vdW-DF3-opt1 gives neutral antisite La on the Ba sublattice in Ba3La3MgSe8 (space group #166) (supercell of 30 atoms) a mean density of states in a window of roughly ±0.4 eV centred on EF of 0.270 states/eV per atom.
HISS gives a neutral Te vacancy (site 3 of 6) in Hg3Zn5Te8 (space group Cm) (32-atom cell) a calculated widest DOS gap near the Fermi level EF of 1.647 eV and a calculated gap between the highest occupied and lowest unoccupied levels of 1.647 eV.
r2SCAN predicts that CoSb2O6 (space group P-31m) (remark: not the ground state) has an a of 5.189 Å and a c of 4.454 Å. As measured, CoSb2O6 (P-31m) has a = 5.132, c = 4.552 Å (powder XRD).
HSE06 gives Ga-site Te (site 1 of 2) in monoclinic Ga2S3 (site fraction 1/24) a calculated widest DOS gap near the Fermi level EF of 1.014 eV, a calculated gap between the highest occupied and lowest unoccupied levels of 1.014 eV, a net magnetic moment of the simulation cell (spin only) of 1 Bohr magnetons and a largest single-site spin moment (m_max) of 0.260 Bohr magnetons. Experiment gives undoped Ga2S3 (monoclinic, Cc) a band gap of 3.05 eV (single crystal, 300 K, thermoreflectance).
HSE12s gives In4SnTe5 (space group #139) a mean density of states in a window of roughly ±0.2 eV centred on EF of 0.454 states/eV per atom.
HSE06 predicts that AgBrO2Sr2 (space group #166) has a calculated min. direct gap of 4.399 eV.
PBEsol gives Ru3W(1 0 0) (space group #139) (5.7-Å-thick slab) a WF of 4.89 eV.
PBEsol+DMFT gives FeMn2O9Sr3 (space group #156) a maximum long-time d-shell magnetic moment in the paramagnetic phase of 3.535 Bohr magnetons and a max. d-shell μ_inst of 3.717 Bohr magnetons.